Computed values

| compound | space group | case | functional | remark | net moment [μB per atom] | measured |
|---|---|---|---|---|---|---|
| trigonal CuCa2BaSi2O8 | P-3m1 | - | DFT-HSE06 | - | 0.07 | - |
| Ti2Ta2CoAl7 | Imm2 | -0.5% biaxial strain in the (001) plane | DFT-r2SCAN | - | 0.10 | - |
| Sn2VMo2S10 | P-3m1 | - | optB86b-vdW | - | 0.07 | - |
| trigonal Nb2MnS4Se2 | P3m1 | alternating spin-up and spin-down (10-10) planes | rVV10 | doubtful | 0.00 | - |
| monoclinic RhSeSO8 | Cm | pressure: 8 GPa | DFT (LDA) | - | 0.08 | - |
| tetragonal Ta2CuO6 | P-421m | - | DFT-HSE06 | - | 0.11 | - |
| Co2MnGa | Pm-3m | - | SOGGA | doubtful: the result may owe much to the strain of another method's geometry | 1.08 | Co2MnGa (L21 full Heusler (Cu2MnAl type), Fm-3m): saturation moment per atom = 1.012 μB (magnetometry) |
| Ba2LaRuO6 | P-1 | - | r2SCAN+rVV10 | - | 0.30 | - |
| Ta5WCo6 | Immm | on the lattice of Ta5WMo6 | HSEsol | - | 1.00 | - |
| cubic C4H12Br4FeAs | F-43m | pressure: 2 GPa | r2SCAN+rVV10 | - | 0.23 | - |
| MnFe2MgN | P4/mmm | +2% biaxial strain in the (001) plane | LDA+SOC | - | 0.77 | - |
| monoclinic Ni8Pt3Fe | P2/m | biaxially strained by +3% in the (100) plane | DFT-PBEsol | - | 0.74 | - |
| rhombohedral VBiH6 | R-3 | - | LAK | - | 0.25 | - |
| rhombohedral Ni4Pd2Pt | R3m | moments aligned ferromagnetically | TM | - | 0.54 | - |
| monoclinic Cu5NiPt4 | C2/m | - | DFT-r2SCAN | - | 0.15 | - |
| tetragonal ZnCo2Gd3 | P4/mmm | - | DFT-HSE06 | - | 3.90 | - |
| ZrNiAl-type AlPdGd | - | - | DFT-PBEsol | - | 2.37 | - |
| Cr3WTi2C6 | C2/m | - | TASK | - | 0.55 | - |
| tetragonal MnGe2SeTe2 | I4/mmm | - | SOGGA11 | not the ground state | 0.83 | - |
| Cs2MoBr5I | I4mm | on the lattice of Rb2MoBr5I | DFT-PBEsol | - | 0.22 | - |
| tetragonal Fe8Ru | I4/mmm | - | DFT-PBEsol | doubtful | 0.09 | - |
| TiMnCrO6 | P312 | +2.4% shear strain between [0001] and [1-100] | DFT-HSE06 | not the ground state | 0.56 | - |
| orthorhombic Ir2CoMoV2Si3 | Amm2 | - | DFT-PBEsol | - | 0.21 | - |
| tetragonal NiPdPt2Co2 | P4mm | - | SCAN+rVV10 | - | 1.01 | - |